First-principles data

Q: What does r²SCAN+rVV10 give for monoclinic C12H9BrO (space group Cc, monoclinic)?
A: The average volume per atom is 10.6 A^3/atom.
Experimentally, it has a volume of 11.15 Å³/atom (150 K, diffraction).

Task: estimate the r2SCAN result for orthorhombic Ag2Au3Sn (space group Cmmm, orthorhombic).
Answer: average interband dielectric loss factor ε″ over the 800–2500 nm band 45

Q: What does r²SCAN shifted to the HSE06 gap give for CaGeO3 (space group C2/c)?
A: The refractive index extrapolated to infinite wavelength is 1.74, the high-frequency relative permittivity is 3.03, the RI at 589 nm is 1.76, the optical birefringence (λ → ∞) is 0.037, the optical anisotropy Δn (589 nm) is 0.037 and the Abbe number (ν_d) is 49.

Task: estimate the r2SCAN result for monoclinic Au6Ga2Ge (space group C2/m, monoclinic).
Answer: real part ε_1 of the complex permittivity for 633 nm light -20 and ε_2 at 633 nm 20

Q: What does r2SCAN give for rhombohedral SrNi3 (space group R-3m, rhombohedral)?
A: The small-sphere absorption in water over the 400–700 nm range is 18 μm²/μm³ and the small-sphere absorption in water over the 700–1350 nm range is 4.6 μm²/μm³.

Q: What does r2SCAN give for trigonal BaTa2O6 (space group P-31m, trigonal)?
A: The electron mass m* in the basal (ab) plane is 4.2 m0 and the electron effective mass along c is 11 m0.

Task: estimate the r²SCAN+rVV10 result for monoclinic Ta2NbSe6 (space group C2/m, monoclinic).
Answer: (ρλ)_max (worst transport axis) 113 ×10⁻¹⁶ Ω m²

Task: estimate the r2SCAN result for monoclinic La3In3Al (space group C2/m, monoclinic).
Answer: magnetization M 0.18 μB/atom

Q: What does r2SCAN give for PaIrPd2 (space group P4/mmm)?
A: The average Bader volume per Pa atom is 17.3 Å³, the average Bader volume per Ir atom is 19.1 Å³ and the average Bader volume per Pd atom is 16.2 Å³.

Q: What does r²SCAN+rVV10 shifted to the HSE06 gap give for monoclinic NaSb (space group P21/c, monoclinic)?
A: The refractive index extrapolated to infinite wavelength is 3.33, the high-frequency relative permittivity is 11.1, the RI at 589 nm is 3.94, the optical birefringence (λ → ∞) is 0.208, the optical anisotropy Δn (589 nm) is 0.145 and the energy at which direct absorption first reaches 1 per micrometre is 1.14 eV.

Task: estimate the r2SCAN result for tetragonal CaMg4Ag5 (space group P4/mmm, tetragonal).
Answer: ε″ (interband, 3 eV) 3.2 and ε″ (interband, 5 eV) 2.7

Task: estimate the r²SCAN+U result for monoclinic Cr3Sb(PO4)4 (space group Pm, monoclinic).
Answer: depth of the opposite-spin VBM below the overall VBM 0.10 eV and E_CBM(opposite spin) − E_CBM 1.36 eV

Q: What does r²SCAN+U give for tetragonal MnTiGeO6 (space group P42nm, tetragonal)?
A: The zz component of the Mn electric-field-gradient tensor in its principal axis system is -0.99 ×10²¹ V/m², the asymmetry parameter η of the Mn EFG tensor is 0.57, the unsigned quadrupole coupling constant (QCC) of Mn is 7.90 MHz, the highest Mn NQR frequency is 2.24 MHz, the zz component of the Ti electric-field-gradient tensor in its principal axis system is -2.45 ×10²¹ V/m² and the asymmetry parameter η of the Ti EFG tensor is 0.70.

Task: estimate the r2SCAN result for tetragonal Sr2BrClF2 (space group P4mm, tetragonal).
Answer: E(VB) − E(VB−1) 0.00 eV

Task: estimate the r2SCAN result for tetragonal Cu2MgGeSe4 (space group I-42m, tetragonal).
Answer: ∂E_g/∂p 59.0 meV/GPa, computed band-gap deformation potential dE_g/d ln V -3.73 eV, computed rate of change of the minimum vertical gap with the natural logarithm of volume -3.73 eV and modulus of hydrostatic compression 63.2 GPa

Q: What does r²SCAN+rVV10 shifted to the HSE06 gap give for monoclinic C18H11F (space group P21, monoclinic)?
A: The refractive index extrapolated to infinite wavelength is 2.13, the high-frequency relative permittivity is 4.52, the RI at 589 nm is 2.54, the optical birefringence (λ → ∞) is 1.103, the optical anisotropy Δn (589 nm) is 1.744 and the energy at which direct absorption first reaches 1 per micrometre is 2.34 eV.